DFT results

Compound, Space group, System, Functional, Remark, Result, measured
CuAlAsCl, "R3m, No. 160", -1.2% biaxial strain in the (0001) plane, PET-OMat-S (machine-learned potential), -, cell volume per atom 22.0 A^3/atom, -
BaCaTi₂O₆, "P4/mmm, No. 123", -1% uniaxial strain along [001], DFT (PBEsol), -, average lateral strain 0.245 %, -
In₄PAs₂Sb, "Pmm2, No. 25", -, MACE-MPA-0 (machine-learned potential), -, cell volume per atom 30.4 A^3/atom, -
AlB2-type tungsten diboride, "P6/mmm, No. 191", -, PET-OMat-S (machine-learned potential), -, VRH shear modulus G 113.4 GPa; VRH Young's modulus 297.9 GPa; stiffness matrix element C11 520.6 GPa; stiffness matrix element C12 132.0 GPa; stiffness matrix element C13 226.6 GPa; stiffness matrix element C33 267.6 GPa, -
HgCd₂S₂Se, "P3m1, No. 156", +4.5% shear strain between [0001] and [11-20], PBEsol0, -, theoretical energy band gap 1.50 eV, -
rutile SnO2, P42/mnm, -, CHGNet 0.3.0+D3(BJ) (machine-learned potential), without LO-TO splitting, highest optical phonon frequency at Γ 639 cm^-1, "highest zone-centre phonon = 776 cm⁻¹ (rutile, single crystal, B2g, Raman)"
gallium trifluoride (GaF₃), "R3̄c, No. 167", -, DFT (PBE), -, "lowest Γ-point phonon frequency excluding acoustic modes (imaginary reported as negative) 115.2 cm^-1; relative permittivity εr (electronic contribution, averaged over directions) 2.326; directionally averaged long-wavelength refractive index 1.525; birefringence Δn (ne − no) 0.009", refractive index = 1.457 (at 589 nm)
FePtNi₆, "P4/mmm, No. 123", -0.75% uniaxial strain along [001], EAM (force field), -, energy difference ΔE with respect to the unstrained lattice 0.165 meV per atom; stress along the uniaxial loading direction (positive for tension) -0.615 GPa, -
ordered In₀.₅Ga₀.₅As, "Pmm2, No. 25", -, MACE-MPA-0 (machine-learned potential), -, relative energy E_rel (reference: Pmn21 ordering) 3.414 meV per atom, -
ordered GeS₀.₅Se₀.₅, "R3̄m, No. 166", -, PET-OMat-S (machine-learned potential), without LO-TO splitting, highest optical phonon frequency at Γ 178 cm^-1, -
ordered CoSi₀.₂₅Ge₀.₇₅, "R3, No. 146", +2% biaxial strain in the (0001) plane, PET-OMat-S (machine-learned potential), -, energy difference ΔE with respect to the unstrained lattice 9.229 meV per atom; direction-averaged in-plane stress σip (positive for tension) 5.947 GPa, -
LiMgPtSn, "F4̄3m, No. 216", -, WC, -, "near-Fermi-level density of states (DOS, window half-width ≈ 0.2 eV) 0.272 states/eV per atom", -
ordered SnS₁.₇₅Se₀.₂₅, "R3m, No. 160", -, DFT (PBE), -, lowest Γ-point phonon frequency excluding acoustic modes (imaginary reported as negative) 57.45 cm^-1, -
LaBiIn₂O₆, "R32, No. 155", -, DFT (PBEsol), -, electron effective mass m* 0.64 m_e, -
Cd₂Zn₃S₃Se₂, "R3m, No. 160", -, DFT (PBEsol), -, hole effective mass mh* harmonically averaged over directions 0.324 m_e, -
Fe₃PtCo₄, "P4/mmm, No. 123", -, MACE-MPA-0 (machine-learned potential), -, bulk modulus 202 GPa, -
Zn₄SSeTe₂, "P3m1, No. 156", -, Stillinger-Weber (force field), -, bulk modulus 86 GPa, -
BiRuO₃, "R3c, No. 161", +1.5% uniaxial strain along [0001], DFT (PBEsol), -, "near-Fermi-level density of states (DOS, window half-width ≈ 0.2 eV) 0.714 states/eV per atom", -
Hg₂BiBr, "R3m, No. 160", -, DFT (PBE), -, cell volume per atom 40.1 A^3/atom, -
karrooite (magnesium dititanate), -, -2% biaxial strain in the (001) plane, DFT (PBE), -, cell volume per atom 11.4 A^3/atom, unstrained MgTi2O5 (Cmcm): volume = 11.37 Å³/atom (diffraction)
Hf4ZrW3C8, Cm, +2.4% biaxial strain in the (001) plane, DFT (PBEsol), -, cell parameter a 21.33 Å; lattice parameter b 3.262 Å; lattice constant c 5.464 Å; volumetric mass density 12.76 g cm⁻³; ⟨dNN⟩ 2.230 Å; d_min(W–first shell) 2.152 Å, -
Ba₂LaSbO₆, "R3̄, No. 148", -, DFT (PBEsol), -, total (electronic + ionic) dielectric constant 23.7, "static permittivity = 15.8 (polycrystal, resonant modes of a filled microwave cavity)"
C14 TaCr₂, -, at 10 GPa, vdW-DF-cx, -, "near-Fermi-level density of states (DOS, window half-width ≈ 0.4 eV) 0.914 states/eV per atom", -
GaSe, -, sheet, HSE06+D3(BJ), -, CBM depth below vacuum 3.62 eV, -